Calculations on the (110) ordered InAs0.5Sb0.5 surface (I-42d) (d_slab = 11.2 Å) with HSE06 yield a calculated band-gap energy of 1.2 eV. Measurements on InAs0.5Sb0.5 (alloy, zinc blende, F-43m) find a band gap of 0.11 eV (film, 5 K, magneto-infrared transmission).
Calculations on the (10-10) surface of Sc2Rh3Ga (P-3m1) (11.4 Å film) with vdW-DF2 yield an electron work function of 3.7 eV.
With HISS, we obtain for Fe6Pd8CoNi (Cmmm) a DOS near EF (about ±0.4 eV) of 0.298 states/eV per atom, a spin polarization near the Fermi level of -37.59 % and a largest on-site spin moment of 3.551 μB.
Calculations on the (11-20) WMnBaO6 surface (P312) (d_slab = 5.1 Å) with HSE06 yield a conduction band minimum below the vacuum level of 4.5 eV.
With PBEsol, we obtain for the (11-20) AgCo3Ir2 surface (P3m1) (d_slab = 6.6 Å) a net magnetization of 1.1 Bohr magnetons per atom.
With WC, we obtain for magnesium-site rhenium (ReMg) in zincblende MgSe (1 out of 27) (remark: doubtful: the moment doesn't fit the electron count, so bands are partly filled on this k-mesh) a net magnetic moment of the simulation cell (spin only) of 0.894 μB and a largest on-site spin moment of 0.437 μB.
Calculations on the (110) Nb5S2 surface (I4/mmm) (d_slab = 4.7 Å) with BLYP yield a DOS near EF (about ±0.2 eV) of 1.067 states/eV per atom.
With PBEsol, we obtain for the (010) SnNaF2Br surface (P2_1/m) (d_slab = 6.1 Å) a mean nearest-neighbor separation of 2.288 Å, a slab thickness between the outermost nuclei of 4.114 Å and a shortest interatomic distance d_min of 2.104 Å.
Calculations on a neutral oxygen vacancy (VO) (site 2 of 3) in OsSr3O6 (P-1) (30-atom supercell, elemental reference states) with MACE-MPA-0 (machine-learned potential) (remark: doubtful) yield an energy of formation of 3.5 eV.
Calculations on a neutral sulfur vacancy (VS) (next to 4 Zn) in Zn3MgS2Se2 (R3m) (32-atom supercell, elemental reference states) with PBEsol yield an energy of formation of 3.7 eV.
With HSE06, we obtain for zinc-site lithium (LiZn) in ZnLaSi (P6_3/mmc) (1 out of 12) a DOS near EF (about ±0.4 eV) of 0.441 states/eV per atom.
With SG4, we obtain for bismuth-site tin (SnBi) in BiCu4Mg (F-43m) (1 out of 4) (remark: doubtful) an energy of substitution of -0.7 eV.